According to RPBE, WB4 (P63/mmc) has a B_0 of 286 GPa. In the lab, WB4 (hexagonal hP10, P63/mmc) shows a bulk modulus of 262.5 GPa (single crystal, 295 K, single-crystal X-ray diffraction under pressure to 54 GPa).
According to RPBE, HoCoO3 (Pnma) has an a of 5.539 angstrom, a b-axis lattice constant of 7.444 angstrom and a cell length c of 5.179 angstrom. Measurements on HoCoO3 (Pnma) find a = 5.416, b = 7.375, c = 5.144 Å (diffraction, on the paper's own axes).
According to revPBE+D3, K2EuGeSe5 (P2_1/c, #14) has an a of 11.760 angstrom, a b-axis lattice constant of 9.801 angstrom, a cell length c of 8.696 angstrom and a unit cell parameter beta of 90.25 deg.
According to revPBE+D3, RbCuZrS3 (Cmcm, #63) has a volume per atom of 21.6 Å³ per atom.
According to r2SCAN+D3, rock-salt LaS (Fm-3m) (remark: without LO-TO splitting) has a top zone-centre optical mode of 265 cm⁻¹.
According to mTASK, CeWO4Cl (Pc, #7) (on the r2SCAN+U structure) has a calculated band gap E_g of 0.60 eV.
According to LDA, titanium silicon carbide (P6_3/mmc, #194) has a magnetic moment per atom of 0.00 Bohr magnetons per atom.
At the B3LYP level, sodium bromate (P2_13, #198) shows a volume per atom of 15.6 Å³ per atom. Experimentally, NaBrO3 (P213) has a volume of 15.09 Å³/atom (diffraction).
At the optB86b-vdW level, phosphoric acid (P2_1/c, #14) shows a formation enthalpy of -1.56 eV atom⁻¹. In experiments on it, the formation enthalpy is -1284.4 kJ/mol (298 K).
According to rev-vdW-DF2, AlTi4N3 (P6_3/mmc, #194) has a volume per atom of 11.2 Å³ per atom. Measurements on AlTi4N3 (P63/mmc) find a volume of 11.33 Å³/atom (diffraction).
At the revPBE level, antifluorite diberyllium boride shows a B_0 of 142 GPa. In the lab, it shows a bulk modulus of 126 GPa (ceramic, ultrasonic velocity).
According to BLYP, cesium carbonate (P2_1/c, #14) has a formation enthalpy of -1.75 eV atom⁻¹. In experiments on it, the formation enthalpy is -1119 kJ/mol (298 K).
According to revPBE, Ca2Fe2O5 (Pnma) has a volume per atom of 12.9 Å³ per atom. Measurements on Ca2Fe2O5 (Pnma) find a volume of 12.40 Å³/atom (diffraction).
According to PET-OMATPES (a learned potential that was trained on r2SCAN), at its own relaxed structure and not DFT's, Ta5Ge3 (I4/mcm, #140) has a volume per atom of 16.6 Å³ per atom.
According to revPBE+D3, Na2Ti2As2O (I4/mmm, #139) has a formation enthalpy of -1.24 eV atom⁻¹.
At the revPBE level, CsGdZnTe3 (Cmcm, #63) shows a Gd spin moment of 6.90 μB.
At the PBE+U level, chalcopyrite copper iron sulfide shows a Fe spin moment of 3.26 μB. Experimentally, it has an ordered moment of 3.57 μB (chalcopyrite, tetragonal, for Fe, 4.2 K, powder neutron diffraction).
At the r2SCAN+rVV10 level, FeGe(OH)6 (P1, #1) shows an isotropic shear modulus of 53.1 GPa, an isotropic Young's modulus of 133 GPa and an isotropic Poisson's ratio of 0.255.
According to r2SCAN, Sr(NO3)2 (Pa-3) has an a of 7.768 angstrom. Experiment gives it a = 7.826 Å (cubic).
According to PBE+D3, GdRh (Pm-3m) has a compressional wave velocity v_p of 3.74 km/s, a shear-wave speed of 1.62 km/s and a θ_D of 201 K. When it is measured, the Debye temperature is 198 K (CsCl type, polycrystal, calorimetric, heat pulse calorimetry).
At the revTPSS level, L12 NbRh3 shows a B_0 of 284 GPa.
At the G0W0 and the Bethe-Salpeter equation, for the lowest exciton, which may be dark or indirect level, zincblende magnesium sulfide (on the r2SCAN structure) shows a calculated E_g (optical) of 5.27 eV.
According to PBEsol, Nb2CAs MAX phase has an isotropic shear modulus of 128 GPa, an isotropic Young's modulus of 323 GPa, an isotropic Poisson's ratio of 0.259, a stiffness matrix element C11 of 354 GPa, a stiffness matrix element C12 of 117 GPa and a stiffness matrix element C13 of 180 GPa.
According to PBE, potassium tetrasilicate (P6_3/m, #176) has an a of 6.705 angstrom. In the lab, it shows a = 6.612, c = 9.51 Å (diffraction).
At the PBE+D3 level, MAX-phase V2GeC (remark: without LO-TO splitting) shows a top zone-centre optical mode of 696 cm⁻¹.
At the HSE06+D3 level, hetaerolite (zinc manganite) shows a highest zone-centre mode frequency (LO/TO splitting included) of 752 cm⁻¹.
According to PBE0, 1T-zirconium disulfide (remark: without LO-TO splitting) has a top zone-centre optical mode of 343 cm⁻¹. As measured, ZrS2 (P-3m1) has a highest zone-centre phonon of 335 cm⁻¹ (Raman at room temperature).
At the RPBE level, KGaSnSe4 (I222, #23) shows a formation enthalpy of -0.71 eV atom⁻¹.
According to PBE+U, wolframite-type magnesium tungstate (P2/c, #13) (remark: of the electrons alone, at long wavelengths) has a refractive index (RI) of 2.06 and a birefringence of 0.218. When MgWO4 (P2/c) is measured, the refractive index is 2.167 (at 1064 nm, greatest principal value, prisms).
According to r2SCAN, tetragonal scheelite bismuth vanadate (I4_1/a, #88) (on the r2SCAN+rVV10 structure) has an optical permittivity ε_opt of 6.51.
According to r2SCAN+rVV10, violet tungsten oxide (P2/m, #10) has an a of 14.020 angstrom, a b-axis lattice constant of 3.780 angstrom, a cell length c of 17.688 angstrom and a unit cell parameter beta of 110.65 deg. Experimentally, it has a = 18.334, b = 3.786, c = 14.044 Å (diffraction structure determination, on the paper's own axes).
According to optB88-vdW, B2 cesium iodide (remark: without LO-TO splitting) has a top zone-centre optical mode of 64 cm⁻¹. In the lab, it shows a highest zone-centre phonon of 63.7 cm⁻¹ (give or take 1.7).